Calculated properties

InGa3Se4Te2 in Cm | HSE06 | theoretical largest Eg near the Fermi energy 1.451 eV | theoretical E_gap (HOMO-LUMO) 1.451 eV
FeWO₄Cl in #129, V_W× center, 28-atom cell | rVV10 (remark: not the ground state; doubtful) | theoretical largest Eg near the Fermi energy 0.239 eV
HfTeSe₄, two-dimensional crystal | HISS | theoretical largest Eg near the Fermi energy 1.599 eV | theoretical E_gap (HOMO-LUMO) 1.599 eV
SiGe in #186 | TM | theoretical largest Eg near the Fermi energy 0.259 eV | theoretical E_gap (HOMO-LUMO) 0.259 eV [measured: Si0.5Ge0.5 (alloy, amorphous): optical gap = 1.43 eV (film, hydrogenated a-Si,Ge:H, about 50 at.% Ge, magnetron sputtered, Tauc plot)]
Cd₄Zn₄Se₇Te in #156 | HSE12 | theoretical largest Eg near the Fermi energy 1.043 eV | theoretical E_gap (HOMO-LUMO) 1.043 eV
Ba2BiTaO6 in C2/m, Cr substituting for Bi, 1 in 4 | HSE06 | theoretical largest Eg near the Fermi energy 2.645 eV | theoretical E_gap (HOMO-LUMO) 2.645 eV | net spin magnetization integrated over the cell 3 μ_B | maximum local spin moment 2.607 μ_B [measured: Ba2BiTaO6 (R-3): band gap = 3.2 eV (film, 40 nm, optical absorption)]
Pb3SnSe3Te in Amm2 | HSE06 | theoretical largest Eg near the Fermi energy 0.212 eV | theoretical E_gap (HOMO-LUMO) 0.212 eV
Na₄RuH₆ in #167, Ir_Ru center, 1 in 4 | HSE06 | theoretical largest Eg near the Fermi energy 2.912 eV | theoretical E_gap (HOMO-LUMO) 0.000 eV
TaNbO₅ in #5, N_O center (site 1 of 6), 1 in 30 | SOGGA11-X | theoretical largest Eg near the Fermi energy 4.950 eV | theoretical E_gap (HOMO-LUMO) 4.950 eV | net spin magnetization integrated over the cell 1 μ_B | maximum local spin moment 0.573 μ_B
1T-hafnium disulfide in #164 | DSH | theoretical largest Eg near the Fermi energy 2.120 eV | theoretical E_gap (HOMO-LUMO) 2.120 eV [measured: band gap = 1.96 eV (indirect)]
MgCd₅HgTe₇ in #1 | HSE06 | theoretical largest Eg near the Fermi energy 1.456 eV | theoretical E_gap (HOMO-LUMO) 1.456 eV
silica in #182, Mg_Si center, 25% Mg | HSE12s | theoretical largest Eg near the Fermi energy 5.313 eV | theoretical E_gap (HOMO-LUMO) 0.000 eV | net spin magnetization integrated over the cell 2 μ_B | maximum local spin moment 0.533 μ_B [measured: undoped SiO2 (phase not stated): band gap = 9.0 eV (indirect)]